Computed values

formula, space group, system, functional, remark, result, measured
Li2YScC2, R3m, temperature: 300, Boltzmann equation in the hybrid HSE06, -, "Tr(κph)/3 at room temperature at the HSE06 level 18.0 W m⁻¹ K⁻¹; HSE06-BTE phonon thermal conductivity at room temperature, minimised over all directions 16.59 W m⁻¹ K⁻¹; lattice thermal conductivity anisotropy ratio κ_max/κ_min at room temperature (BTE, HSE06) 1.13; average fractional linewidth Γ/ω at room temperature from the HSE06 phonon BTE 1.16 %; wave-like tunneling fraction of κL at room temperature from the Boltzmann transport equation with HSE06 1.44 %", -
spinel magnesium thioaluminate, -, -, r²SCAN+rVV10, -, V/N 18.7 Å³/atom, MgAl2S4 (Pnma): volume = 19.10 Å³/atom (diffraction)
LuTaO4 (lutetium tantalate), I41md, -, "HSE06, of the electrons alone, at long wavelengths", -, optical anisotropy Δn 0.062; RI 2.045, -
Na2PbNiO4, P2/c, temperature: 300, r²SCAN+U, -, "four-phonon scattering fraction for heat-carrying modes at room temperature from the Boltzmann transport equation with r2SCAN+U 5.1 %; phonon mean free path at 50% cumulative lattice thermal conductivity at room temperature (BTE, r2SCAN+U) 34.0 nm", -
MgZnSb2, P212121, -, r²SCAN+rVV10, -, density ρ 5.32 g/cm3; cohesive energy 2.47 eV atom⁻¹, -
Cs2LiCu5Se6, Pmn21, -, DFT-r2SCAN, -, calculated VBM–CBM gap 0.00 eV, -
RuOCl4, I4, -, HSE06+D3, -, calculated VBM–CBM gap 2.22 eV, -
AlNbO3, P-6m2, temperature: 300, DFT-r2SCAN, -, lattice thermal conductivity κL in the c direction at room temperature from the phonon BTE with the r2SCAN functional 24.02 W m⁻¹ K⁻¹, -
K2LiVO4, P21/c, -, DFT-r2SCAN, -, bulk modulus K 36 GPa, -
Cs4Mg2CdZn3Te8, C2, -, DFT-r2SCAN, -, formation energy from the elements -1.00 eV atom⁻¹, -
MgSb2Te4, R-3m, "temperature: 600, bands: hse06, carriers: holes, doping: 19", "derived from AMSET without the carriers' screening of phonons (r²SCAN's bands fitted to HSE06's, with spin-orbit coupling), and from the phonons' Boltzmann equation (r²SCAN+rVV10)", -, "dimensionless figure of merit at 600 K, optimized over hole concentration, with the phonon thermal conductivity scaled from 300 K 0.29", -
V3Co2PN, P4/mmm, -, DFT-r2SCAN, -, density ρ 6.75 g/cm3; decomposition energy ΔEd (compound minus competing phases) 340 meV atom⁻¹; cohesive energy 5.01 eV atom⁻¹; DOS(EF) 0.51 per eV per atom, -
BiIrSe2, R-3m, -, G₀W₀@r²SCAN, -, excited-electron lifetime at 2 eV from one-shot GW 9.2 fs; G0W0 electron inelastic mean free path at 2 eV 4.9 nm; G0W0 electron inelastic mean free path at 5 eV 2.0 nm; G0W0 hole lifetime at 2 eV 6.5 fs; G0W0 hole inelastic mean free path at 2 eV 2.1 nm, -
Li2Zr2Rh2TlSb, P-4m2, -, DFT-r2SCAN, -, G-modulus 63 GPa; Young's modulus E 162 GPa, -
BaHo2PdO5, P4/mbm, -, DFT-r2SCAN, 4f moments left out, net spin moment 0.00 μB/atom, -
KGaTe2, C2/c, "gap: HSE06, wavelength: 248, period: 100, width: 30, height: 150", "r²SCAN with the gap of HSE06, with independent particles", -, Re(ñ) of the film at 248 nm 2.81; k_film(248 nm) 1.55, -
GeSb4S7, P-3m1, -, DFT-r2SCAN, -, r2SCAN electron-phonon coupling constant λ at a doping of 0.1 holes per atom 1.12; r2SCAN logarithmically averaged phonon energy ħω_log at a doping of 0.1 holes per atom 10.5 meV; r2SCAN superconducting transition temperature from anisotropic theory with 0.1 holes per atom 11.8 K; r2SCAN superconducting transition temperature at a doping of 0.1 holes per atom 10.3 K, -
Sc2Mo2C3, C2/m, -, DFT-r2SCAN, -, net spin moment 0.00 μB/atom, -
Hf3Ti2SnB8, P-6m2, -, DFT-r2SCAN, -, density ρ 9.10 g/cm3; decomposition energy ΔEd (compound minus competing phases) 29 meV atom⁻¹; cohesive energy 6.77 eV atom⁻¹; DOS(EF) 0.13 per eV per atom, -
Sr8Sb4SeS, I-4, -, DFT-HSE06, -, calculated VBM–CBM gap 1.70 eV, -
BaGaSi5, Pnma, -, DFT-r2SCAN, -, density ρ 3.97 g/cm3; decomposition energy ΔEd (compound minus competing phases) 34 meV atom⁻¹; cohesive energy 4.23 eV atom⁻¹; DOS(EF) 0.13 per eV per atom, -
TiNbVO6, P21, -, "HSE06, on the structure from r²SCAN, of the electrons alone, at long wavelengths", -, optical anisotropy Δn 0.107; RI 2.386, -
OsIr2ZnGa2Ge2, P-4n2, (103) surface, DFT-r2SCAN, may be polar, specific surface energy 1.54 J m⁻², -
Na2GeSi3P6, C2, temperature: 300, DFT-r2SCAN, -, "maximum directional lattice thermal conductivity at room temperature from the Boltzmann transport equation with r2SCAN 1.42 W m⁻¹ K⁻¹; average LTC at room temperature excluding isotope scattering, from r2SCAN Boltzmann transport calculations 1.10 W m⁻¹ K⁻¹; Γ_4ph/Γ_total of heat-carrying phonons at room temperature (r2SCAN, BTE) 24.4 %; Λ at κ_cum/κL = 0.5 (r2SCAN phonon BTE, 300 K) 6.1 nm; lattice contribution to the thermal conductivity along a at room temperature (Boltzmann transport, r2SCAN functional) 1.42 W m⁻¹ K⁻¹; κL along b at room temperature (r2SCAN, phonon BTE) 1.37 W m⁻¹ K⁻¹", -
Ca2Ti3O8, C2/m, -, PBE0, -, calculated minimum direct energy gap 5.46 eV; density ρ 3.67 g/cm3; decomposition energy ΔEd (compound minus competing phases) -4 meV atom⁻¹, -
SnSiS4, C2/m, -, r²SCAN+rVV10, -, density ρ 3.37 g/cm3; decomposition energy ΔEd (compound minus competing phases) 50 meV atom⁻¹; cohesive energy 4.02 eV atom⁻¹, -
In3AlAs4, P-43m, -, r²SCAN+rVV10, -, density ρ 5.23 g/cm3; decomposition energy ΔEd (compound minus competing phases) 8 meV atom⁻¹; cohesive energy 3.41 eV atom⁻¹, -
Y4Al2O, I4/mmm, (001) facet, DFT-r2SCAN, -, workfunction 3.06 eV, -
NaCr(SeO3)2, P3, -, r²SCAN+U, the magnetic order is undecided, net spin moment 0.10 μB/atom, -
DyMg2Rh3, P-3m1, -, DFT-r2SCAN, -, V/N 16.4 Å³/atom, -
Gd2CuTiO6, P21/c, -, r²SCAN+U, -, density ρ 7.47 g/cm3; decomposition energy ΔEd (compound minus competing phases) 32 meV atom⁻¹, -
ScTi3B6, Amm2, -, DFT-r2SCAN, -, bulk modulus K 221 GPa, -